Simulation summary

Calculations on AlAs2In3Sb2 (space group Fmm2, orthorhombic) with PET-OMAD-S+D3(BJ) (machine-learned potential) yield a bulk elastic modulus of 54 GPa.
Calculations on AlIn2NP2 (space group P3m1, trigonal) with PET-OMat-S (machine-learned potential) yield a bulk elastic modulus of 77 GPa.
Calculations on Pd3Ru2PtSi3 (space group Amm2) with MACE-MPA-0 (machine-learned potential) yield a bulk elastic modulus of 192 GPa.
With SevenNet-0 (machine-learned potential), we obtain for HgS2Zn (space group P3m1, trigonal) a bulk elastic modulus of 53 GPa.
With MACE-MPA-0 (machine-learned potential), we obtain for Pb2S2SeSn (space group P3m1, trigonal) a bulk elastic modulus of 44 GPa.
Calculations on Co2Ge3Hf3 (space group Cmcm, orthorhombic) with SevenNet-l3i5 (machine-learned potential) yield a bulk elastic modulus of 158 GPa.
With MACE-MPA-0 (machine-learned potential), we obtain for Al5Ni2 (space group R-3m, rhombohedral) a bulk elastic modulus of 98 GPa.
Calculations on Hg4SeTe3 (space group Cm, monoclinic) with Stillinger-Weber (force field) yield a bulk elastic modulus of 44 GPa.
Calculations on Cs2IBr (space group P4/mmm) with PET-OMat-S (machine-learned potential) yield a bulk elastic modulus of 9 GPa.
With DFT-PBEsol, we obtain for Ag2NiSn (space group P4/nmm, tetragonal) a bulk elastic modulus of 120 GPa.
With MACE-MPA-0 (machine-learned potential), we obtain for SeTe3Zn4 (space group Amm2, orthorhombic) a bulk elastic modulus of 47 GPa.
With DFT-PBE, we obtain for AlClCuN (space group P3m1, trigonal) a bulk elastic modulus of 108 GPa.
With DFT (LDA), we obtain for B1 calcium selenide a bulk elastic modulus of 57 GPa. Measurements on it find a bulk modulus of 51 GPa.
With MACE-MPA-0 (machine-learned potential), we obtain for Pd2Ni3 (space group C2/m) a bulk elastic modulus of 179 GPa.
With PET-OMAD-S (machine-learned potential), we obtain for CuGaSeTe (space group Cc, monoclinic) a bulk elastic modulus of 59 GPa.
With MACE-MPA-0 (machine-learned potential), we obtain for Hf2NbO16TiZr4 (space group Imm2, orthorhombic) a bulk elastic modulus of 200 GPa.
With DFT-PBE, we obtain for Al2NP (space group P-4m2, tetragonal) a bulk elastic modulus of 112 GPa.
Calculations on SrPbO3 (strontium plumbate) (space group Cmcm, orthorhombic) with MACE-MPA-0 (machine-learned potential) yield a bulk elastic modulus of 105 GPa.
Calculations on Co9Cu (space group Amm2) with EAM (force field) yield a bulk elastic modulus of 182 GPa.
Calculations on Ga2InSb3 (space group Cm, monoclinic) with DFT-PBE (remark: doubtful: it relaxed to a cell whose proportions differ from the given one's by over 8%) yield a bulk elastic modulus of 42 GPa.
With PET-OMat-S+D3(BJ) (machine-learned potential), we obtain for Ge3N8Si2Sn (space group Pm, monoclinic) a bulk elastic modulus of 159 GPa.
With PET-OMAD-S+D3(BJ) (machine-learned potential), we obtain for Al3N4Sc (space group Pm-3m, cubic) a bulk elastic modulus of 232 GPa.
With EAM (force field), we obtain for CuAl4 (space group C2/m) a bulk elastic modulus of 143 GPa.
With DFT-PBE, we obtain for AuIrNi2 (space group Pmmm, orthorhombic) a bulk elastic modulus of 195 GPa.
Calculations on AuCu3-type lanthanum tristannide with rev-vdW-DF2 yield a bulk elastic modulus of 52 GPa. Measurements on LaSn3 (Pm-3m) find a bulk modulus of 51.5 GPa (295 K, from elastic constants of the neutron phonon dispersion).
With PET-MAD-S 1.6 (machine-learned potential), we obtain for Al2Ga4N3P2Sb (space group Pm, monoclinic) a bulk elastic modulus of 97 GPa.
With PBE+D3(BJ), we obtain for Mg2CdCl6 (space group P-31m) a bulk elastic modulus of 21 GPa.
With PET-OMat-S (machine-learned potential), we obtain for Hg2STe (space group P-4m2, tetragonal) a bulk elastic modulus of 41 GPa.
With DFT-PBE, we obtain for Ca2HfZrS6 (space group R3) a bulk elastic modulus of 67 GPa.
With PET-MAD-S 1.6 (machine-learned potential), we obtain for CMo3N3Ti (space group P3m1, trigonal) a bulk elastic modulus of 267 GPa.
With PET-OMat-S+D3(BJ) (machine-learned potential), we obtain for Mg4Se3Te5Zn4 (space group Pm, monoclinic) a bulk elastic modulus of 45 GPa.
Calculations on Mg6SiSn2 (space group Immm, orthorhombic) with DFT-PBE yield a bulk elastic modulus of 45 GPa.